ZrNi2Cd3 [P6/mmm, hexagonal] / DFT-HSE06 / lowest zone-centre optic mode frequency (negative when imaginary): -54.21 1/cm
Pb4ZnTeSe4 [I4/m, tetragonal] / PET-OMAD-S (machine-learned potential) (remark: without LO-TO splitting) / highest-frequency Γ mode without LO–TO splitting: 136 1/cm
Cd3Hg3Se2S4 [Cm, monoclinic] / Stillinger-Weber (force field) / Debye temperature (elastic): 237.5 K
ScAl2N3 [I-4m2], -2.25% uniaxial strain along [100] / DFT-r2SCAN (remark: without LO-TO splitting) / highest-frequency Γ mode without LO–TO splitting: 782 1/cm
rock-salt aluminium nitride / HSE12 / theoretical lowest direct band-gap energy E_dir: 7.768 eV; vs observed: AlN (F-43m): smallest direct gap 5.93 eV (film, spectroscopic ellipsometry)
Pt6Ge2S [P-62m, hexagonal] / DFT-r2SCAN / ΔE_f: -0.1 eV per atom
CuCdAlS3 [Cm] / DFT-r2SCAN / average volume per atom: 20 Å³/atom
La3Al [I4/mmm] / DFT-PBEsol / ΔE_f: -0.2 eV per atom
K2ThGeSeS3 [Pm, monoclinic] / LAK (remark: doubtful) / hole effective mass m_h* harmonically averaged over directions: 0.731 m_0
Tl2Ti2O7 [C2/m] / DFT-HSE06 / theoretical E_g: 3.2 eV
ScTiNO2 [I212121, orthorhombic] / HISS / theoretical E_g: 3.1 eV
LaNiAs [P63/mmc, hexagonal] / DFT-r2SCAN (remark: without LO-TO splitting) / highest-frequency Γ mode without LO–TO splitting: 225 1/cm
BeHgZn2S4 [I-42m, tetragonal] / DFT (LDA) / average volume per atom: 19 Å³/atom
Rb2CdThSe4 [P2/m] / DFT-r2SCAN / average distance from the Cd site to its 6 nearest neighbors: 2.937 Å
Zr2Si3C5 [Imm2, orthorhombic] / PET-OMat-S (machine-learned potential) / G_Hill: 99.62 GPa / Hill-averaged Young's modulus: 250.7 GPa / polycrystalline Poisson's ratio ν (Hill average): 0.258 / longitudinal wave velocity of the polycrystalline aggregate: 8.110 km s⁻¹ / v_t (polycrystal): 4.630 km s⁻¹ / Debye temperature (elastic): 675.2 K
niobium monoarsenide [I41md, tetragonal], sheared by +5.4% between the [100] and [001] axes / DFT (LDA) / lowest zone-centre optic mode frequency (negative when imaginary): 151.2 1/cm